{"formula": "Al5As4Sb", "sg": "I-4m2, tetragonal", "xc": "PET-MAD-S 1.6 (machine-learned potential)", "minimum optical phonon frequency ω_min at the Γ point (imaginary modes negative) [1/cm]": 63.09}
{"formula": "wurtzite BN", "case": "+1.2% [1-100] uniaxial strain", "xc": "BLYP", "mean atomic volume [A^3/atom]": 6.2, "measured": "unstrained BN (F-43m): volume 5.91 Å³/atom (diffraction)"}
{"formula": "Nb3AlC2", "sg": "P63/mmc", "xc": "DFT (r2SCAN)", "ab-plane electron-phonon resistivity at room temperature [micro-ohm cm]": 50.83, "e-ph resistivity at room temperature (I ∥ c) [micro-ohm cm]": 85.94, "electron-phonon coupling strength λ": 0.423, "electron mean free path at room temperature [nm]": 5.883}
{"formula": "InGa3AlAs5", "sg": "Imm2", "xc": "DFT (r2SCAN)", "crystallographic density D_x [g/cm3]": 5.048, "mean nearest-neighbour distance [Å]": 2.478, "unit-cell edge length a [Å]": 4.068, "unit-cell edge length b [Å]": 4.069, "c-axis lattice parameter [Å]": 28.84, "As-site bond length averaged over the 4 nearest neighbours [Å]": 2.495}
{"formula": "Au5Sn intermetallic", "sg": "C2/m, monoclinic", "xc": "DFT-PBEsol", "mean atomic volume [A^3/atom]": 17.9, "measured": "Au5Sn (R32): volume 17.88 Å³/atom (diffraction)"}
{"formula": "Co2HfGa intermetallic", "sg": "P4/mmm, tetragonal", "case": "(001) in-plane biaxial strain of +3%", "xc": "MACE-MPA-0 (machine-learned potential)", "energy difference ΔE with respect to the unstrained lattice [meV/atom]": 13.24, "average in-plane stress (tensile positive) [GPa]": 5.021}
{"formula": "Be2SnSiP4", "sg": "I-4, tetragonal", "xc": "SG4", "mean atomic volume [A^3/atom]": 17.8}
{"formula": "Rb2HfCl6 (rubidium hafnium chloride)", "sg": "P-3m1, trigonal", "xc": "DFT-PBEsol", "remark": "doubtful", "electron effective mass m* [m₀]": 1.76}